Computed values

1. W7Os3B2C6 (space group P3m1): r²SCAN volume 11 Å³ per atom
2. LiYPb (space group P63mc, no. 186): r²SCAN volume 24 Å³ per atom
3. vanadium oxydibromide (VOBr2) (space group Imm2, no. 44): r2SCAN+rVV10 volume 21 Å³ per atom
4. Ge4H9Br7 (space group P1, no. 1): r2SCAN+D4 volume 23 Å³ per atom
5. CsCuHfS3 (space group Cmcm, no. 63): r²SCAN volume 24 Å³ per atom
6. LuRhPb (space group P-62m, no. 189): r²SCAN volume 21 Å³ per atom
7. Li2MgRuH6 (space group P-31m): r²SCAN volume 10 Å³ per atom
8. Zn3Se3·8H2O (space group P21): r2SCAN+rVV10 volume 11 Å³ per atom
9. silver bromide (AgBr) (space group P42/mmc, no. 131): HSE volume 31 Å³ per atom [observed: AgBr (Fm-3m): volume 24.04 Å³/atom (diffraction)]
10. NaF (space group I4/mcm): GGA-PBE volume 18 Å³ per atom [observed: NaF (Fm-3m): volume 12.44 Å³/atom (303 K, diffraction)]
11. HoNiSe (space group P63/mmc, no. 194): r²SCAN volume 18 Å³ per atom
12. CaCrO2 (space group P2/c, no. 13): GGA-PBE volume 13 Å³ per atom
13. BaHgO2 (space group R-3m, no. 166): r2SCANh volume 24 Å³ per atom [observed: BaHgO2 (P6322): volume 20.59 Å³/atom (diffraction)]
14. CsFeSnF6 (space group F-43m, no. 216): r2SCAN+U volume 18 Å³ per atom
15. ordered In0.5Al0.5Te (space group I4/mcm, no. 140): HSEsol volume 29 Å³ per atom
16. rubidium hexafluorozirconate (Rb2ZrF6) (space group Fm-3m, no. 225): r2SCAN+U volume 19 Å³ per atom [observed: Rb2ZrF6 (P-3m1): volume 17.60 Å³/atom (diffraction)]